First-principles data

## Sc₂MnRh₃ (Cmmm)
DFT (r2SCAN) results
mean density of states in a window of roughly ±0.2 eV centred on EF: 0.287 states/eV per atom
spin polarization near the Fermi level: 21.81 %
maximum atom-resolved spin moment: 3.986 μB

## ordered ZrFe₄Si₁.₅Ge₀.₅ (Amm2)
DFT-PBEsol results
cell volume per atom: 12.4 A^3/atom

## tetragonal perovskite potassium niobate, C_{O} (next to 1 Nb), site fraction 1/18
Hartree-Fock results
remark: doubtful: the cells may differ in a second way, such as a distortion that only some of them made, so their differences needn't come from the stated change
calculated largest Eg near the Fermi energy: 9.931 eV
calculated HOMO-LUMO energy gap ΔEHL: 9.931 eV

## Sb2SSeTe (Cm), sheet, 1 layer
rVV10 results
remark: doubtful
VBM depth below vacuum: 5.71 eV

## Rh7Ni2 (P-31m), (10-10) surface, 7.9 Å film
MACE-MPA-0 (machine-learned potential) results
surface energy σ: 2.23 J/m²

## Hf₃Co₂Ga₄ (P3), neutral Va_{Co} (next to 3 Ga and 6 Hf), 27 atoms/cell
DFT (r2SCAN) results
mean density of states in a window of roughly ±0.4 eV centred on EF: 0.444 states/eV per atom

## CaFeOSe (P21), neutral Se vacancy, 32-atom cell
hybrid DFT (HSE06) results
calculated largest Eg near the Fermi energy: 2.032 eV
calculated HOMO-LUMO energy gap ΔEHL: 2.032 eV
net spin magnetic moment per cell: 0.000 μB
maximum atom-resolved spin moment: 3.369 μB
experiment: undoped CaFeOSe (orthorhombic layered, corner-shared FeSe2O2 tetrahedra, Pnma): band gap = 1.83 eV (single crystal, 300 K, single-crystal optical absorption)

## Pb₇S₄Se₃ (P1), neutral Se_{S} (site 3 of 4), 28 atoms/cell
DFT-PBEsol results
calculated HOMO-LUMO energy gap ΔEHL: 0.103 eV

## CrSeBr (Pmmn)
r2SCAN-L results
net magnetization: 1.00 Bohr magnetons per atom

## NbPt₅Cu₂ (C2/m)
DFT-PBEsol results
remark: doubtful: it relaxed to a cell whose proportions differ from the given one's by over 8%
mean density of states in a window of roughly ±0.4 eV centred on EF: 0.633 states/eV per atom

## WTi₂IrO₈ (Cmm2)
optB86b-vdW results
mean density of states in a window of roughly ±0.4 eV centred on EF: 0.238 states/eV per atom

## Co₂Al₅ (P6₃/mmc)
DFT (LDA) results
remark: doubtful: it includes the strain energy of another functional's geometry
formation energy per atom: -0.48 eV per atom
experiment: formation enthalpy = -70 kcal/mol (hexagonal)

## LaPtSb (P6₃mc), neutral Laᵢ, 24 atoms/cell
DFT-PBEsol results
mean density of states in a window of roughly ±0.4 eV centred on EF: 0.467 states/eV per atom

## GeTiTe₃, P_{Te} in a sheet, site fraction 1/24
hybrid DFT (HSE06) results
remark: doubtful: the cells may be in different spin or electronic states, so their differences needn't come from the stated change
WF: 4.47 eV

## Ge5Si7 (P-4m2)
DFT (LDA) results
calculated largest Eg near the Fermi energy: 0.334 eV
calculated HOMO-LUMO energy gap ΔEHL: 0.334 eV

## Ba2AuP (Fm-3m)
DFT-PBEsol results
wavenumber of the lowest-lying optical phonon at the Brillouin zone centre (negative if imaginary): 63.63 1/cm

## RuSbAs (P21/c)
DFT-PBEsol results
calculated band gap Eg: 0.20 eV

## Fe6Si (R-3m), Co substituting for Fe (next to 8 Fe), 1 in 24
r2SCAN+rVV10 results
mean density of states in a window of roughly ±0.4 eV centred on EF: 0.577 states/eV per atom
spin polarization near the Fermi level: -36.49 %
net spin magnetic moment per cell: 58.83 μB
maximum atom-resolved spin moment: 2.736 μB

## V₅P₃ (P6₃/mcm), C_{P}, site fraction 1/12
DFT-PBEsol results
mean density of states in a window of roughly ±0.4 eV centred on EF: 0.846 states/eV per atom

## Sc₄Ni₈Pt₈ZnAu₃ (Fmm2)
hybrid DFT (HSE06) results
calculated band gap Eg: 0.00 eV

## CaMn₂SnO₆ (R3)
DFT (r2SCAN) results
maximum atom-resolved spin moment: 4.105 μB

## Ag₃InTiSe₄ (P-43m)
WC results
electron effective mass m*: 0.97 m0

## Ti₂NbGe₂ (P4/mbm), (100) slab, 13.6-Å-thick slab
hybrid DFT (HSE06) results
mean density of states in a window of roughly ±0.2 eV centred on EF: 0.509 states/eV per atom

## Sr₂BiF₂, (101) film, with a thickness of about 8 Å, orientation given in the ordered crystal's own axes
DFT (r2SCAN) results
mean density of states in a window of roughly ±0.2 eV centred on EF: 0.242 states/eV per atom